Computed values

Within MACE-MPA-0 (machine-learned potential), rhombohedral KNbO3 (R3m) is found to have a second-order elastic constant C44 of 25.81 GPa, a Poisson's ratio νH in the Hill approximation of 0.361, a longitudinal sound speed in the polycrystalline material of 5.545 km/s, a polycrystalline transverse sound velocity of 2.583 km/s and a Debye characteristic temperature from elastic data of 361.7 K.
LaPt (P6_3/mmc, no. 194) was studied in WC, where its cell volume per atom equals 25.8 A^3/atom.
LaO6RuSb (P312, no. 149) was studied in DFT-r2SCAN, where its net magnetization equals 0.22 μB/atom.
Ti2CoN2 (I4/mmm) was studied in RPA@PBEsol (remark: doubtful: it includes the strain energy of another functional's geometry), where its formation energy per atom equals -1.31 eV per atom.
In experiments on Ni4Ti3 (R-3) at ambient pressure, a = 11.24, c = 5.077 Å (diffraction). Ni4Ti3 (R-3, no. 148) (under an applied pressure of 9 GPa) was studied in DFT-r2SCAN, where its lattice parameter along the a axis equals 10.99 Å, its cell length c equals 4.940 Å, its ρ equals 7.299 g cm⁻³, its mean nearest-neighbor separation equals 2.406 Å, its shortest Ni nearest-neighbour distance equals 2.396 Å and its maximum first-shell bond length around nickel equals 3.029 Å.
Ba3ZnP2O (P4/mmm) (at 1.5 GPa) was studied in HLE17, where its calculated energy gap equals 1.36 eV.
Within DFT-HSE06, AlBaFTe2 (P4/mmm, no. 123) (remark: doubtful: it includes the strain energy of another functional's geometry) is found to have a formation energy per atom of -1.66 eV per atom.
HfCo2Sn (Pm-3m) was studied in DFT (LDA) (remark: doubtful), where its density of states within about 0.4 eV of the Fermi energy equals 0.886 states/eV per atom and its ΔE relative to the Fm-3m configuration equals 129.1 meV atom⁻¹.
INaO6Pt (P312, no. 149) was studied in DFT-r2SCAN, where its cell volume per atom equals 13.0 A^3/atom.
Co5In2Ni (R3m, no. 160) (biaxially strained by -2% in the (10-10) plane) was studied in PET-OMat-S (machine-learned potential), where its strain-induced change in total energy equals 5.621 meV atom⁻¹ and its ⟨σ∥⟩ (tension positive) equals -3.136 GPa.
Cd2GeN4Si (I-42m, no. 121) was studied in PET-OMat-S (machine-learned potential), where its cell volume per atom equals 12.8 A^3/atom.
Within PET-OMAD-S (machine-learned potential), In8Sn3 (C2/m, no. 12) is found to have a cell volume per atom of 25.9 A^3/atom.
Within rVV10, C4Cl3CoO4Si (R3, no. 146) (under uniaxial strain of +0.75% in the [11-20] direction) is found to have a me* of 3.55 mₑ.
Within MACE-MPA-0 (machine-learned potential), OPb3Si (Pm-3m, no. 221) is found to have a cell volume per atom of 24.9 A^3/atom.
CI2Se4 (Pna21) (at 6 GPa) was studied in HSE06+D3, where its lattice parameter along the a axis equals 20.74 Å, its lattice constant b equals 3.847 Å, its cell length c equals 8.354 Å, its ρ equals 5.796 g cm⁻³, its mean nearest-neighbor separation equals 2.154 Å and its shortest I nearest-neighbour distance equals 2.625 Å.
Within rev-vdW-DF2, FSSc (Pmmn, no. 59) is found to have a me* of 1.91 mₑ.
C3CrTaW2 (R3m, no. 160) (constrained to the TaNbW2C3 lattice) was studied in BLYP, where its density of states within about 0.2 eV of the Fermi energy equals 0.676 states/eV per atom.
Zn3CdSn2O6 (P4mm) was studied in DFT-HSE06 (remark: doubtful: it includes the strain energy of another functional's geometry), where its formation energy per atom equals -1.01 eV per atom.
As measured, TaFe2 (P63/mmc) has a formation enthalpy of -13.8 kcal/mol (298 K). Within PET-OMat-S (machine-learned potential), TaFe2 (Fd-3m) is found to have a formation energy per atom of -0.21 eV per atom.
Within DFT-HSE06, AuIn3Nd (I4mm, no. 107) (constrained to the NdCuIn3 lattice) is found to have a density of states within about 0.2 eV of the Fermi energy of 0.238 states/eV per atom, a DOS spin polarization near EF of -5.15 % and a largest on-site spin moment of 3.092 μB.
CF2O3S2 (P3_121, no. 152) was studied in rev-vdW-DF2, where its formation energy per atom equals -0.99 eV per atom.
CLaNbSi2V (P4/mmm, no. 123) (under an applied pressure of 10 GPa) was studied in DFT-PBEsol, where its cell volume per atom equals 15.3 A^3/atom.
YAg3Al2 (Cmmm) was studied in DFT-PBEsol, where its formation energy per atom equals -0.35 eV per atom.
AgAsHfSi (P4/nmm, no. 129) was studied in DFT-PBEsol, where its formation energy per atom equals -0.49 eV per atom.
Ag3Sr (Pnma, no. 62) was studied in MACE-MPA-0 (machine-learned potential) (remark: without LO-TO splitting), where its highest phonon wavenumber at q = 0 (without LO–TO splitting) equals 142 cm^-1.
NiPt2Si3Zr3 (Imm2, no. 44) was studied in PET-OMat-S (machine-learned potential), where its lowest Γ-point phonon frequency excluding acoustic modes (imaginary reported as negative) equals 95.30 cm^-1.
Within DFT-r2SCAN, Ca2P4SiSn (I-4, no. 82) is found to have a cell volume per atom of 24.1 A^3/atom.
BaAgIn6 (P4/mmm) was studied in DFT-r2SCAN, where its cell volume per atom equals 27.8 A^3/atom.
Within DFT-r2SCAN, InMn2Ta (P4/mmm, no. 123) (FM spin arrangement) (remark: doubtful) is found to have a cell volume per atom of 16.8 A^3/atom.
Within rSCAN, L12 Co3Ta (under +0.75% shear between [001] and [110]) is found to have a density of states within about 0.2 eV of the Fermi energy of 0.734 states/eV per atom, a mean carrier speed at the Fermi energy of 2.919 10⁵ m/s, a strain-induced change in total energy of 0.252 meV atom⁻¹ and a shearing stress (τ) of 1.407 GPa.
CdGa4P4Se (R3m, no. 160) was studied in PET-MAD-S 1.6 (machine-learned potential), where its cell volume per atom equals 21.6 A^3/atom.
SeTe4Zn5 (I-4, no. 82) was studied in DFT-r2SCAN, where its calculated energy gap equals 1.75 eV.